rubidium cadmium fluoride (Pm-3m)
functional: r2SCAN+rVV10
formation energy: -2.74 eV atom⁻¹

ThCoGe3 (I4mm)
functional: DFT (PBEsol)
formation energy: -0.62 eV atom⁻¹

Rb3Cu3Sb2 (R-3m)
functional: hybrid DFT (HSE06)
formation energy: -0.31 eV atom⁻¹

ZrTiInN (P-3m1)
functional: DFT (r2SCAN)
formation energy: -1.19 eV atom⁻¹

NiPtCuGa (Pmmm)
functional: DFT (r2SCAN)
formation energy: -0.39 eV atom⁻¹

CaHf2S4 (C2/m)
functional: DFT (r2SCAN)
formation energy: -1.90 eV atom⁻¹

MgBCH (P2/c)
functional: DFT (r2SCAN)
formation energy: -0.22 eV atom⁻¹

Pt4Ga3Al (R3)
functional: DFT (r2SCAN)
formation energy: -0.78 eV atom⁻¹

HgMo6S8 Chevrel phase
functional: DFT (r2SCAN)
formation energy: -0.74 eV atom⁻¹

Ti3O4F2 (P4/mmm)
functional: DFT (PBEsol)
formation energy: -3.15 eV atom⁻¹

Li3Au3GeSb2 (Imm2)
functional: DFT (r2SCAN)
formation energy: -0.42 eV atom⁻¹

cubic potassium tantalate
functional: DFT (r2SCAN)
formation energy: -2.92 eV atom⁻¹
observed: formation enthalpy -2.919 eV/atom (perovskite, powder, calorimetry)

Li2Al5F (I-4m2)
functional: DFT (r2SCAN)
formation energy: -0.76 eV atom⁻¹

Tl5O2 (P-3m1)
functional: vdW-DF3-opt2
formation energy: -0.54 eV atom⁻¹

PaHfMo2 (Fm-3m)
functional: DFT (r2SCAN)
formation energy: -0.04 eV atom⁻¹

Be3Si2B2O10 (Pbcn)
functional: DFT (r2SCAN)
formation energy: -2.80 eV atom⁻¹